Calculated properties

DFT-PBEsol predicts that VCoSi [P-62m] has an average volume per atom of 11.7 Å³/atom. When VCoSi (Pnma) is measured, the volume is 12.23 Å³/atom (293 K, diffraction). optB88-vdW gives Ti$_4$AuIn$_3$ [No. 123] a DOS within ~0.2 eV of E$_F$ of 0.911 states/eV per atom. DFT-r2SCAN predicts that Mg$_5$S$_3$SeTe [No. 44] (+4.5% shear strain between [100] and [010]) (remark: without LO-TO splitting) has a highest Γ-point phonon frequency of 381 1/cm. MS2 predicts that hexagonal NbB$_2$ (+1.6% biaxial strain in the (10-10) plane) has an average volume per atom of 9.4 Å³/atom. vdW-DF3-opt2 gives SiGe$_4$C [No. 156] an average volume per atom of 18.9 Å³/atom. DFT-PBEsol predicts that CuAu$_2$InSb$_2$ [No. 115] (remark: without LO-TO splitting) has a highest Γ-point phonon frequency of 160 1/cm. DFT-r2SCAN predicts that Hf$_8$Rh$_2$AgAu [No. 139] (-3% biaxial strain in the (110) plane) has a relative change in the (110) interplanar spacing of 3.047 %. RS-DDH gives Zn$_2$PBr [No. 122] (-1.5% uniaxial strain along [001], other dimensions held) a theoretical energy gap of 3.01 eV. DFT-r2SCAN predicts that CoPtSi [No. 216] has a ΔH$_f$ of -0.51 eV/atom. MVS predicts that Na2HgCl2Br2 [C2] (remark: doubtful) has a harmonic average of the effective mass of holes over crystal directions of 1.196 m0. HSE12s predicts that Sn$_2$GeSi [No. 187] has an average volume per atom of 27.8 Å³/atom. TPSSh gives Mg$_2$CdHgZn$_2$Te$_6$ [No. 3] (+2.4% biaxial strain in the (001) plane) a theoretical minimum vertical band gap of 1.103 eV. DFT (LDA) gives YTi2Ga4 [I4/mmm] (remark: doubtful: it includes the strain energy of another functional's geometry) a ΔH$_f$ of -0.61 eV/atom. HSE06+BSE predicts that GaAl$_3$N$_4$ [No. 166] has a refractive index n at 589 nm with electron-hole interaction of 2.385. DFT-PBEsol predicts that InAl$_3$N$_3$P [No. 6] (-1.5% biaxial strain in the (001) plane) has an average volume per atom of 13.4 Å³/atom. rSCAN gives BaAg$_2$As$_2$ [No. 123] a DOS within ~0.2 eV of E$_F$ of 0.351 states/eV per atom. PBEsol+U gives MgCu$_2$SiS$_3$Se [No. 8] an average volume per atom of 19.1 Å³/atom. HISS+SOC gives LaRuAsO [No. 129] a theoretical energy gap of 0.00 eV. DFT-HSE06 gives Mg$_2$HgZn$_2$Se$_5$ [No. 160] (+2% uniaxial strain along [11-20]) a min. optical phonon freq. at Γ (imag. as negative) of 23.81 1/cm. DFT-r2SCAN gives Ag$_2$SrGeCl$_6$ [No. 146] an average volume per atom of 26.6 Å³/atom. DFT-PBEsol gives Hg3Al3S3I2Br [P31m] a ΔH$_f$ of -0.66 eV/atom. HISS gives MgCd$_2$HgTe$_4$ [No. 111] (at 2 GPa) an average volume per atom of 33.0 Å³/atom. MACE-MPA-0 (machine-learned potential) gives Al$_4$SiGe$_3$O$_{14}$ [No. 166] an elastic stiffness constant C$_{44}$ of 130.4 GPa, a ν$_{VRH}$ of 0.367, an aggregate compressional wave velocity V$_P$ of 8.090 km/s, a transverse wave speed c$_T$ in a polycrystalline solid of 3.711 km/s and a Debye temperature from elastic wave velocities of 593.8 K. PET-OMat-S+D3(BJ) (machine-learned potential) gives GaPSe$_4$ [No. 112] (at 1.5 GPa) an average volume per atom of 25.3 Å³/atom. DFT-PBEsol predicts that LuAlB2O6 [R-3] has a polycrystalline shear modulus in the Voigt-Reuss-Hill approximation of 92.27 GPa, a Young's modulus (Voigt–Reuss–Hill average) of 237.1 GPa, an elastic stiffness constant C$_{11}$ of 388.1 GPa, an elastic stiffness constant C$_{12}$ of 132.9 GPa and an elastic stiffness constant C$_{13}$ of 110.3 GPa. DFT-PBEsol predicts that BaSrGa4O8 [F-43m] has an electron band mass of 0.28 m0. r2SCAN+D3(BJ)-ATM gives Sr$_2$GeO$_4$ [No. 70] a one-third of the trace of the high-frequency dielectric tensor of 3.058 and an orientationally averaged refractive index in the long-wavelength limit of 1.749. HSE03 gives HfV$_3$S$_6$ [No. 148] an average volume per atom of 19.5 Å³/atom. DFT-r2SCAN predicts that Li4RaSb2 [R-3m] (-1% biaxial strain in the (0001) plane) (remark: without LO-TO splitting) has a highest Γ-point phonon frequency of 372 1/cm. DFT-PBEsol predicts that Nb10CoRh [C2/m] (-3% biaxial strain in the (100) plane) has an average volume per atom of 16.1 Å³/atom. DFT-HSE06 gives Ga$_5$N$_4$As [No. 44] a ΔH$_f$ of -0.33 eV/atom. GAM predicts that Pb$_7$Si$_3$C$_4$ [No. 160] has an average volume per atom of 24.1 Å³/atom.